Calculated properties

formula & symmetry & expt. & theory & bulk elastic modulus [GPa] \\
\hline
Ta$_{3}$V$_{2}$N$_{5}$ & P$\bar{6}$m2, #187 & - & SevenNet-0 (machine-learned potential) & 281 \\
Ga2AlP2As & I-4m2 & - & GFN1-xTB (tight binding) & 65 \\
Ti$_{2}$TaRe$_{3}$ & P3m1, #156 & - & DFT-PBEsol & 263 \\
Lu$_{10}$CuAu & I4/mmm, #139 & - & PET-OMat-S (machine-learned potential) & 49 \\
Al$_{2}$CO & R$\bar{3}$m, #166 & - & DFT-PBEsol & 194 \\
Ir2AuZn3 & Cmmm & - & DFT-PBEsol & 205 \\
ScAlO$_{3}$ & Pm$\bar{3}$m, #221 & ScAlO3 (orthorhombic perovskite, Pnma): bulk modulus 218 GPa (298 K) & DFT-PBEsol & 214 \\
InGa$_{5}$NPBi$_{4}$ & Pmm2, #25 & - & MACE-MPA-0 (machine-learned potential) & 48 \\
SnSi$_{4}$Ge$_{2}$C & Cm, #8 & - & DFT-PBEsol & 90 \\
tetragonal AlGaSrSe4 & P4/nbm & - & Hartree-Fock & 28 \\
YSi$_{2}$NbO$_{8}$ & I$\bar{4}$m2, #119 & - & DFT-r2SCAN & 213 \\
Y$_{2}$Fe$_{4}$Si$_{3}$Ge & Amm2, #38 & - & DFT-r2SCAN & 146 \\
Lu$_{2}$TeH$_{4}$ & R$\bar{3}$m, #166 & - & DFT-PBEsol & 86 \\
SrIr$_{3}$Ga$_{2}$ & P6/mmm, #191 & - & DFT-PBEsol & 168 \\
InGa3Te3Se & P3m1 & - & PET-OMat-S+D3(BJ) (machine-learned potential) & 28 \\
CdTe & - & bulk modulus 42.4 GPa & AFQMC & 47 \\